crystal; symmetry; observed; theory; result
B1 barium oxide; -; a = 5.53 Å (rock salt); DFT-PBE; length of lattice vector a 5.571 Å
CsCl-type TlBr; Pm-3m; a = 3.97 Å (CsCl type, 298 K); vdW-DF2; length of lattice vector a 4.153 Å
perovskite potassium zinc fluoride; -; a = 4.055 Å; r2SCAN0; length of lattice vector a 4.025 Å
chalcopyrite silver aluminum selenide; -; a = 5.968 Å; r2SCAN+rVV10; "length of lattice vector a 5.978 Å; c 10.867 Å"
LaAl; Cmcm; -; optB86b-vdW; "length of lattice vector a 9.418 Å; b-axis length 7.723 Å; c 5.714 Å"
hafnium tin carbide MAX phase; -; a = 3.321, c = 14.37 Å (211 MAX phase, hexagonal, powder, 300 K, energy-dispersive synchrotron XRD); DFT (LDA); "length of lattice vector a 3.273 Å; c 14.259 Å"
marcasite-type ruthenium diantimonide; -; a = 5.951, b = 6.674, c = 3.179 Å (diffraction, on the paper's own axes); r2SCANh; "length of lattice vector a 5.953 Å; b-axis length 6.693 Å; c 3.198 Å"
FeOCl; Pmmn; a = 3.302, b = 3.78, c = 7.917 Å (diffraction, on the paper's own axes); DFT-PBE; "length of lattice vector a 3.378 Å; b-axis length 3.694 Å; c 8.907 Å"
CsCuZrS3; No. 63; a = 3.781 Å (single crystal, 293 K, single-crystal X-ray diffraction, on the paper's own axes); r2SCAN0; "length of lattice vector a 3.783 Å; b-axis length 15.459 Å; c 9.846 Å"
Ba(IO3)2·H2O; No. 15; b = 7.981 Å (single crystal, 295 K, single-crystal X-ray diffraction, on the paper's own axes); r2SCANh; "length of lattice vector a 13.195 Å; b-axis length 8.018 Å; c 9.002 Å; crystallographic angle β 131.27 °"
o-Ni4B3; -; a = 11.954, b = 2.982, c = 6.568 Å (diffraction, on the paper's own axes); PBE0; "length of lattice vector a 11.843 Å; b-axis length 2.960 Å; c 6.497 Å"
Cs2In2(Te4O10)(TeO3)2; P-1; -; DFT-PBE; "length of lattice vector a 5.891 Å; b-axis length 8.042 Å; c 11.437 Å; unit cell angle ∠(b, c) 78.92 °; crystallographic angle β 89.68 °; interaxial angle gamma 71.42 °"